MgO (Fm-3m), -1.5% uniaxial strain along [110]
functional: CHGNet 0.3.0 (machine-learned potential)
average volume per atom: 9.6 Å^3/atom
experiment: unstrained MgO (Fm-3m): volume 9.35 Å³/atom (300 K, diffraction)

cristobalite-type AsBO4, +2% biaxial strain in the (110) plane
functional: PBEsol
average volume per atom: 11.9 Å^3/atom
experiment: unstrained AsBO4 (I-4): volume 11.26 Å³/atom (diffraction)

Li2CuTeS3I (Cm), +2% biaxial strain in the (010) plane
functional: PBE
average volume per atom: 25.0 Å^3/atom

ordered W0.5Mo0.5SSe (P-6m2, #187), +1% uniaxial strain along [1-100]
functional: PBE+D3(BJ)
average volume per atom: 18.7 Å^3/atom

HfNbO6Sr2 (P4/mmm, #123)
functional: LDA
average volume per atom: 13.1 Å^3/atom

As2SeTe2 (R-3m, #166)
functional: PET-OMAD-S+D3(BJ) (machine-learned potential)
average volume per atom: 24.1 Å^3/atom

pyrite-type As2Ni
functional: SevenNet-0 (machine-learned potential)
average volume per atom: 16.2 Å^3/atom
experiment: volume 16.01 Å³/atom (diffraction)

CHf2Si (Pmmn, #59), at 12 GPa
functional: PBE
average volume per atom: 14.7 Å^3/atom